First-principles data

When GdOsGa3 (space group Pm-3m) is calculated with PBE+U, the magnetic moment per atom is 0.47 μB per atom.
We ran PBE+U on cubic LaCo₄Ni₃O₁₂ (space group Im-3, cubic) and found that its magnetic moment per atom is 0.55 μB per atom.
We ran r²SCAN on hexagonal MnAgP (space group P-62m, hexagonal) (remark: not the ground state) and found that its magnetic moment per atom is 1.60 μB per atom.
We ran PBE+U on Rb2MnO2 (space group Pbcn) and found that its magnetic moment per atom is 0.00 μB per atom.
When cubic Co (space group Fm-3m, cubic) is calculated with PBEsol, the magnetic moment per atom is 1.58 μB per atom. Experiment gives it a saturation moment per atom of 1.7 μB (fcc, bulk phase value).
We ran TASK on monoclinic MnPS₃ (space group C2/m, monoclinic) ((001) in-plane biaxial strain of +1%) and found that its magnetic moment per atom is 0.00 μB per atom.
When Ni4SiGeO8 (space group F-43m) (-4.5% biaxial strain in the (001) plane) is calculated with mBJ, the magnetic moment per atom is 0.57 μB per atom.
When CrI2 (space group P21) (-3% uniaxial strain along [100], other dimensions held) is calculated with LDA, the magnetic moment per atom is 0.00 μB per atom.
When Cs2LiFeF6 (space group P-3m1) is calculated with PBE+U, the magnetic moment per atom is 0.50 μB per atom.
When FePt (space group Pm-3m) is calculated with r²SCAN (remark: not the ground state), the magnetic moment per atom is 1.80 μB per atom. Experiment gives FePt (P4/mmm) a saturation moment per atom of 1.7 μB (magnetization).
When Eu6Pt13Al4 (space group Im-3m) is calculated with PBE+U, the magnetic moment per atom is 1.83 μB per atom.
When orthorhombic MnCoPdNi (space group Pmm2, orthorhombic) ((001) in-plane biaxial strain of -2%) is calculated with PBE, the magnetic moment per atom is 1.58 μB per atom.
When trigonal HfVS₄ (space group P-3m1, trigonal) ((0001) in-plane biaxial strain of -2%) is calculated with PBE+D3(BJ), the magnetic moment per atom is 0.16 μB per atom.
When TaMn3Zn4 (space group Cmmm) (+1.5% biaxial strain in the (100) plane) is calculated with PBE, the magnetic moment per atom is 0.99 μB per atom.
We ran PBEsol on rhombohedral Mn₂BiBr (space group R3m, rhombohedral) and found that its magnetic moment per atom is 0.08 μB per atom.
When rhombohedral K₃NaCrCl₆ (space group R-3m, rhombohedral) (P = 2 GPa) is calculated with PBEsol, the magnetic moment per atom is 0.36 μB per atom.
We ran PBEsol on cubic FeIrMn₂ (space group Fm-3m, cubic) and found that its magnetic moment per atom is 1.76 μB per atom.
When monoclinic Sr₂SnRuO₆ (space group C2/m, monoclinic) is calculated with PBE, the magnetic moment per atom is 0.20 μB per atom.
When huntite-type LaFe₃B₄O₁₂ is calculated with HSEsol (remark: not the ground state), the magnetic moment per atom is 0.75 μB per atom.
When tetragonal Mn₃Al (space group I4/mmm, tetragonal) (with the lattice vectors of Mn₃Ga) is calculated with revPBE, the magnetic moment per atom is 0.45 μB per atom.
When cubic Mn₆ZnGaN₂ (space group Fm-3m, cubic) is calculated with PBE, the magnetic moment per atom is 0.73 μB per atom.
We ran PBE on CsCl-type HfCo (remark: not the ground state; doubtful) and found that its magnetic moment per atom is 0.47 μB per atom.
When RuCo3Si4 (space group R3) is calculated with PBEsol, the magnetic moment per atom is 0.11 μB per atom.
When monoclinic Cr₂HfTiN₄ (space group P2/m, monoclinic) ([100], [010] shear strain component = +2.4%) is calculated with WC, the magnetic moment per atom is 0.51 μB per atom.